Calculated properties

In the lab, unstrained Li2EuGeS4 (I-42m) shows a band gap of 2.54 eV. We ran DFT-HSE06 on Li2EuGeS4 (space group I-42m, No. 121) (under biaxial strain of +1.5% in the (100) plane) and found that its theoretical band-gap energy is 1.71 eV. We ran DFT-r2SCAN on Ba2CoOsO6 (space group I4/mmm, No. 139) (remark: not the ground state) and found that its electronic density of states near the Fermi level (within about 0.4 eV) is 0.642 states/eV per atom, its spin polarization near EF is 7.98 % and its maximum local spin moment is 2.778 μB. When Bi2SbTe3 (space group P-3m1, No. 164) is calculated with r2SCAN+D3(BJ), the mean atomic volume is 34.0 Å3/atom. When SnInO4 (space group I-4m2) is calculated with DFT-PBEsol, the theoretical band-gap energy is 0.00 eV. We ran DFT-PBEsol on K6Fe2O5 (space group Cm, No. 8) (+1.6% [001] uniaxial strain, lateral dimensions fixed) (remark: doubtful) and found that its hole effective mass (harmonic mean over directions) is 6.793 m0. When In3Ga3PSb5 (space group Pmm2, No. 25) (under biaxial strain of -1.2% in the (001) plane) is calculated with DFT (LDA), the electronic density of states near the Fermi level (within about 0.4 eV) is 0.416 states/eV per atom. When LaYAl2 (space group Fm-3m, No. 225) is calculated with DFT (LDA), the electronic density of states near the Fermi level (within about 0.2 eV) is 0.388 states/eV per atom. We ran DFT-PBEsol on Ba2Si3O8 (space group P21) (-1.5% biaxial strain in the (001) plane) (remark: doubtful: the cell isn't fully relaxed; without LO-TO splitting) and found that its maximum zone-center phonon frequency (no LO-TO splitting) is 1134 1/cm.